- iron aluminate in #141: r2SCANh computed Eg (direct) 2.51 eV, density ρ 4.31 g/cm^3, energy relative to competing phases 7 meV/atom [measured: FeAl2O4 (spinel, Fd-3m): density 4.28 g/cm³ (298 K, X-ray)]
- CuMnTe4O10 in P42/nbc: r2SCAN+U (remark: the magnetic order is undecided) maximum magnetic moment on an individual atom 4.33 μ_B, net magnetization 0.00 T, FM stabilisation energy against the most favourable competing order -5 meV per magnetic atom
- InGaN2 in I-42d: DFT-HSE06 computed Eg (direct) 1.53 eV, computed SOC-corrected band gap 1.53 eV, density ρ 6.65 g/cm^3, energy relative to competing phases 73 meV/atom [measured: In0.5Ga0.5N (alloy, wurtzite, P63mc): band gap 1.75 eV (film, 295 K, optical absorption)]
- rock-salt NbC in Fm-3m: DFT-PBEsol modulus of rigidity (G) 217 GPa, Young's modulus E 532 GPa [measured: shear modulus 167 GPa (average shear modulus), Young's modulus 429 GPa (polycrystal, 300 K, nanoindentation)]
- WZn3N4 in #31, bands: hse06, direction: fastest, kelvin: 300, field: 100, length: 50: ensemble Monte Carlo (on r2SCAN's valleys corrected by HSE06) peak electron drift velocity 0.60 10⁷ cm/s, field required for 90% of maximum electron velocity 270 kV/cm, v_drift (electrons, F = 100 kV/cm) 0.33 10⁷ cm/s, mean electron energy ⟨E⟩ (F = 100 kV/cm) 0.055 eV, average electron transit velocity for the first 50 nm traveled in a 100 kV/cm field 0.32 10⁷ cm/s, longitudinal electron mobility (∥ E, Monte Carlo) 43 cm²/Vs
- nickel orthotitanate in #227: DFT-HSE06 computed band-gap energy 4.00 eV
- AuCu3-type Sn3U(111): DFT-r2SCAN ΔE_ads of undissociated H2O at the r²SCAN level -0.79 eV
- AlNi8Gd7O16 in #2: DFT-r2SCAN (remark: the magnetic order is undecided) maximum magnetic moment on an individual atom 6.85 μ_B, net magnetization 0.99 T, FM stabilisation energy against the most favourable competing order -8 meV per magnetic atom
- Zn2AgTlS4 in #121: DFT-r2SCAN bulk modulus B 66 GPa
- ReUB4(081) in #55: r2SCAN+rVV10 surface formation energy 3.14 J m-2
- ZrHf3N2 in #12, neutral v_N defect: DFT-r2SCAN change in total cell magnetization due to one vacancy 0.00 μ_B
- Nb5Ca5O17 in #58: DFT-r2SCAN computed band-gap energy 0.00 eV
- LiYB in Cmcm: DFT-r2SCAN cell volume per atom 19.2 Å^3/atom
- Ni2GeO4 in Fd-3m: DFT-r2SCAN bulk modulus B 210 GPa [measured: bulk modulus 203 GPa]
- Rh4Ge3Sb in #6: DFT-r2SCAN cell volume per atom 16.1 Å^3/atom
- CdRh2Ge in #225: DFT-r2SCAN formation energy per atom -0.27 eV/atom
- Ag3YTe3 in #148: DD-r2SCANH with spin-orbit coupling excess of the smallest direct bandgap over the fundamental bandgap at the DD-r2SCANH level 0.00 eV
- Ag2GaBSe4 in I-4: r2SCAN+rVV10 formation energy of the most stable exchange antisite pair 0.38 eV
- niobium phosphide(112) in #109, slab: large: the study of adsorption in HSE06 (starting from r2SCAN+rVV10's structures) HSE06 adsorption energy of CO -1.82 eV
- Pd7RhSm8Sb16 in #119: DFT-PBEsol (remark: 4f moments left out) magnetic moment per atom 0.00 μ_B/atom
- brookite titanium dioxide, Cr_Ti defect: r2SCAN, against HSE06's band edges donor ionization energy 2.27 eV, acceptor transition level relative to the valence band maximum 1.89 eV, trap depth of the deepest defect level, relative to the nearest band edge 1.89 eV
- Sn2CdAs2(001) in #141: r2SCAN+rVV10 surface formation energy 0.55 J m-2
- ScMo2O6 in P21/c: DFT-HSE06 formation energy per atom -2.39 eV/atom
- barium metatantalate(0001) in #162: DFT-r2SCAN (remark: about 2.6 eV more on a face of like energy) electron affinity (semilocal DFT) -0.20 eV, semilocal IP 4.68 eV
- Ti3ZrCa4Ge4O20 in #2, Sb_Ti defect: the study of a defect in HSE06 (with r2SCAN's lattice and size correction) donor level below the CBM (HSE06) 0.62 eV, defect acceptor ionization energy EA − EV calculated with HSE06 4.53 eV, deepest defect transition level measured from the nearer of the VBM and CBM (HSE06) 0.62 eV
- MnP-type palladium monogermanide(011): DFT-r2SCAN (remark: on (011), S next to Pd, H to Ge) r²SCAN barrier height ΔE‡ for dissociating adsorbed H2S 0.38 eV, r2SCAN activation energy for H2S dissociation from the gas phase 0.10 eV, ETS(H2S dissociation, r²SCAN) 0.103 eV
- ZnIr2Zr3 in #51: DFT-r2SCAN cell volume per atom 18.1 Å^3/atom
- SrCa2O3 in P-3m1: DFT-HSE06 computed Eg (direct) 5.29 eV
- Cd2ZnTe2Se in Cmc21: G0W0@r2SCAN (with r2SCAN's spin-orbit coupling added) computed smallest direct gap from G0W0 with spin-orbit coupling 1.80 eV, computed G₀W₀+SOC gap difference Eg(direct) − Eg(fundamental) 0.00 eV
- SnCdAg2SeS3 in #7: r2SCAN+rVV10 modulus of rigidity (G) 12 GPa, Young's modulus E 34 GPa
- BeTi3P2(013) in #62: r2SCAN+rVV10 workfunction 4.19 eV
- ZnBa2TeO6(01-12) in #166: DFT-r2SCAN surface formation energy 0.84 J m-2